We ran DFT-r2SCAN on Cu3AgAl3 (space group P1) (P1 order with 42% unlike pairs) and found that its calculated band gap is 0.0 eV.
We ran DFT-r2SCAN on AlAs3Ga4N2 (space group Imm2) and found that its formation energy is -0.4 eV/atom.
When wolframite-type GaTaO4 (space group P2/c) is calculated with DFT-HSE06, the calculated smallest direct gap is 5.413 eV.
We ran DFT-PBEsol on MgPb4Se3Te2 (space group R-3m) (remark: doubtful: the gap is so narrow that the bands may be inverted) and found that its electron effective mass is 0.19 m_e.
When Ni3ZnAl2 (space group P4/mmm) is calculated with HSE12, the calculated band gap is 0.0 eV.
We ran DFT-r2SCAN on LuCr4Cu3O12 (lutetium chromium copper oxide) (space group Im-3) (remark: doubtful) and found that its volume is 9 Å³/atom.
We ran OFR2 on intermetallic Au12Zn3Sn (space group P4/mmm) and found that its density of states within about 0.4 eV of the Fermi level is 0.331 states/eV per atom.
When ordered Cd0.2Hg0.6Mg0.2Te (space group R3m) (at p = 1.5 GPa) is calculated with DFT-PBEsol, the volume is 33 Å³/atom.
We ran DFT-r2SCAN on ordered Ta0.5Nb0.5Au4Ag (space group P4/mmm) ([001] axis strained uniaxially by -0.75%) and found that its density of states within about 0.4 eV of the Fermi level is 0.451 states/eV per atom.
We ran DFT-PBEsol on AgMnTiS4 (space group Imma) (remark: without LO-TO splitting) and found that its highest zone-center phonon is 392 cm-1.
When EuSrTi2O6 (space group I-42m) (at 4 GPa) is calculated with PBEsol+SOC, the density of states within about 0.2 eV of the Fermi level is 0.814 states/eV per atom, the largest spin moment on one atom is 6.383 μB and the largest orbital moment on one atom, in size is 0.546 μB.
We ran B1WC on SrZrTi2O7 (strontium zirconium titanium oxide) (space group C2) and found that its calculated smallest direct gap is 5.490 eV.
When Ti5Se4 (titanium selenide) (space group I4/m) (at p = 2.5 GPa) is calculated with DFT-r2SCAN, the calculated band gap is 0.0 eV.
We ran TASK on LuZn2SbO6 (space group R3) and found that its hole mass (harmonic mean over directions) is 2.821 m_e.
We ran AM05 on intermetallic ZrTiZnGa (space group I-4m2) (-3.6% biaxial strain in (001), no Poisson relaxation) and found that its calculated band gap is 0.0 eV.
We ran DFT-HSE06 on Ca3OSi (space group Imma) ([010] axis strained uniaxially by -0.5%) and found that its volume is 21 Å³/atom. As measured, unstrained Ca3OSi (Pnma) has a volume of 20.98 Å³/atom (diffraction).